{"formula": "Ga3Al2P3As2", "sg": "Cm", "xc": "PET-OMat-S (machine-learned potential)", "compression modulus [GPa]": 71}
{"formula": "Cd2Zn2SeS3", "sg": "Fmm2", "xc": "Stillinger-Weber (force field)", "compression modulus [GPa]": 69}
{"formula": "Sc5AlN6", "sg": "C2/m, #12", "xc": "PET-MAD-S 1.6+D3(BJ) (machine-learned potential)", "compression modulus [GPa]": 213}
{"formula": "Na3LiGe8N12", "sg": "Cm, #8", "xc": "PET-OMat-S (machine-learned potential)", "compression modulus [GPa]": 129}
{"formula": "Bi2Te3", "sg": "R-3m, #166", "xc": "PBE+D3(BJ)", "compression modulus [GPa]": 38, "measured": "bulk modulus = 32.5 GPa (alpha, rhombohedral tetradymite)"}
{"formula": "Mg3ZnCdO5", "sg": "P2/m", "xc": "SevenNet-0 (machine-learned potential)", "compression modulus [GPa]": 152}
{"formula": "In4Ga2Al3Sb3As6", "sg": "Cm", "xc": "PET-OMAD-S (machine-learned potential)", "compression modulus [GPa]": 53}
{"formula": "TaNbGa6", "sg": "C2/m, #12", "xc": "PET-MAD-S 1.6 (machine-learned potential)", "compression modulus [GPa]": 113}